Simulation summary

| Formula | Space group | Functional | Remark | Calculated electronic band gap [eV] | experimental value |
|---|---|---|---|---|---|
| lithium borohydride (LiBH$_{4}$) | Ama2, no. 40 | r2SCAN | - | 5.94 | - |
| Y$_{4}$Pd$_{2}$Ga$_{5}$ | P2/m, no. 10 | r2SCAN | - | 0.00 | - |
| Sc4Rh5In | P4/mmm | r2SCAN | - | 0.00 | - |
| LiBa$_{2}$TcN$_{4}$ | P2$_{1}$/m, no. 11 | r2SCAN | - | 1.85 | - |
| AcBr3 | P63/m | HSE06 | - | 5.17 | - |
| C$_{13}$H$_{17}$NO | P2$_{1}$, no. 4 | r2SCAN+rVV10 | - | 3.93 | - |
| CrMnB$_{4}$ | Immm, no. 71 | r2SCAN | - | 0.00 | - |
| K$_{2}$UTiS$_{6}$ | Cm, no. 8 | HSE06 | - | 0.92 | - |
| C$_{12}$H$_{16}$N$_{2}$O$_{5}$S | P-1, no. 2 | HSE06 | - | 4.56 | - |
| Mn$_{2}$PdO$_{6}$ | C2/m, no. 12 | HSE06 | - | 3.12 | - |
| C30H34 | P-1 | HSE06 | - | 1.45 | - |
| K$_{3}$Pr$_{2}$HoO$_{6}$ | C2/m, no. 12 | r2SCAN | 4f levels left out | 4.15 | - |
| Pd7InP2 | I4/mmm | r2SCAN | - | 0.00 | - |
| C$_{10}$H$_{12}$CuN$_{4}$O$_{6}$S$_{2}$ | P-1, no. 2 | r2SCAN+rVV10 | - | 1.18 | - |
| RbK3Cl4 | Pm-3m | HSE06 | - | 6.47 | - |
| Ca$_{3}$RhGe$_{3}$ | Cmcm, no. 63 | r2SCAN | - | 0.00 | - |
| Ba$_{2}$AuSe | Cmcm, no. 63 | HSE06 | - | 0.00 | - |
| Sc$_{7}$NBr$_{12}$ | R-3, no. 148 | HSE06 | - | 0.46 | - |
| TiGeTe$_{6}$ | C2/m, no. 12 | GW (G0W0@r2SCAN) | - | 0.65 | - |
| Na4Pu3VS8 | R-3m | HSE06 | - | 1.12 | - |
| Na2TmWO4(PO4) | Ibca | HSE06 | 4f levels left out | 6.48 | - |
| Bi$_{3}$TeBr$_{7}$ | P3m1, no. 156 | HSE06 | - | 2.73 | - |
| BaS2 | I4/mcm | HSE06 | - | 2.37 | BaS2 (C2/c): band gap = 2.72 eV (nanostructure, diffuse reflectance) |
| PbPdPaSe$_{3}$ | P2$_{1}$/m, no. 11 | HSE06 | - | 1.48 | - |